Simulation summary

| formula | space group | system | method | remark | calculated bandgap [eV] | lab value |
|---|---|---|---|---|---|---|
| cubic intermetallic Mg3Ca | Fm-3m, no. 225 | keeping the Mg3La lattice | HSEsol | - | 0.00 | - |
| rhombohedral intermetallic SrCu2Cd | R-3m, no. 166 | - | HSE06 | - | 0.00 | - |
| ReSTe | F-43m | - | r2SCAN | - | 0.25 | - |
| Nb2Pd | I4/mcm | -2.4% biaxial strain in the (001) plane | HSE06 | - | 0.00 | - |
| ScAlN2 | P-4m2 | at 2 GPa | PBEsol | - | 2.04 | - |
| orthorhombic strontium manganese oxide (Sr2MnO3) | Immm, no. 71 | keeping the Sr2CuO3 lattice | PBEsol | - | 0.00 | - |
| AlIn3O4 | Amm2 | - | GW (G0W0 from PBEsol) | - | 2.36 | - |
| trigonal yttrium aluminum nitride (YAlN2) | P3m1, no. 156 | (10-10)-plane biaxial strain: -1.5% | LDA (VWN) | - | 1.84 | - |
| monoclinic intermetallic BaPdZnGa | Cm, no. 8 | - | HSE06 | - | 0.00 | - |
| cubic rubidium tungsten sulfide (Rb3WS4) | I-43m, no. 217 | - | HSE06 | - | 0.00 | - |
| tetragonal LaSi2TaO8 | I-4m2, no. 119 | - | B1WC | - | 4.42 | - |
| trigonal gallium aluminum phosphide (GaAl3P4) | P3m1, no. 156 | keeping the GaAl3As4 lattice | rev-vdW-DF2 | - | 1.36 | - |
| orthorhombic SiSe2 | C222_1, no. 20 | - | HSE06 | - | 2.88 | SiSe2 (phase not stated): band gap 2.4 eV |
| Sc3Co2Ni | P4/mmm | - | r2SCAN+rVV10 | - | 0.00 | - |
| cubic intermetallic Ni2CuAl | Fm-3m, no. 225 | - | MS-B86bl | - | 0.00 | - |
| hexagonal intermetallic SrMgAl4 | P6/mmm, no. 191 | - | mBEEF | - | 0.00 | - |
| cubic barium indium oxide (Ba3InO) | Pm-3m, no. 221 | - | revTPSS | - | 0.00 | - |
| YInO3 | Pnma | +3% biaxial strain in the (001) plane, other dimensions held | HSE06 | - | 3.86 | unstrained YInO3 (P63cm): band gap 3.8 eV (powder, diffuse reflectance edge) |
| tetragonal yttrium zirconium nitride (Y2ZrN3) | I4/mmm, no. 139 | - | HSE06 | - | 0.00 | - |
| orthorhombic Sn2SeTe | Pmmn, no. 59 | - | SCAN | - | 0.00 | - |
| SrFeCoSi2 | I-4m2 | +0.75% biaxial strain in the (001) plane | WC | - | 0.00 | - |
| orthorhombic intermetallic TaMo | Cmme, no. 67 | - | HSE06 | - | 0.00 | - |
| stannite CuZn2GaSe4 | I-42m | - | HSE06 | - | 1.76 | - |
| tetragonal yttrium niobium oxide (YNbO4) | I4_1/amd, no. 141 | [100], [001] shear strain component = +1.5% | HSE06 | - | 5.65 | unstrained YNbO4 (C2/c): band gap 4.1 eV (powder, absorption edge and luminescence excitation) |
| orthorhombic yttrium scandium indium nitride (YSc3InN5) | Imm2, no. 44 | - | DD-r2SCANH+SOC | - | 1.68 | - |
| Ni3Cu2Ga | P2/m | - | LDA | - | 0.00 | - |
| tetragonal intermetallic ReRh2Al3 | P4/mmm, no. 123 | - | PBEsol+SOC | - | 0.00 | - |
| orthorhombic AlB2N3 | Cmc2_1, no. 36 | at a pressure of 4 GPa | optB88-vdW | - | 4.48 | - |
| h-BN | P6_3/mmc, no. 194 | +2.4% biaxial strain in (0001), no Poisson relaxation | rev-vdW-DF2 | - | 4.01 | unstrained BN (hexagonal, P63/mmc): band gap 5.9 eV (direct) |
| tetragonal intermetallic Pd5AuIn2 | I4/mmm, no. 139 | - | HSE06 | - | 0.00 | - |
| orthorhombic CoTeI | Pmmn, no. 59 | uniaxial strain ∥ [100]: +1.6% | OFR2 | - | 0.00 | - |
| rhombohedral sodium vanadium hydride (Na3VH6) | R-3, no. 148 | keeping the Na3CrH6 lattice | HSE06 | doubtful: the run may have ended in a false, metastable or unconverged electronic or spin state | 0.00 | - |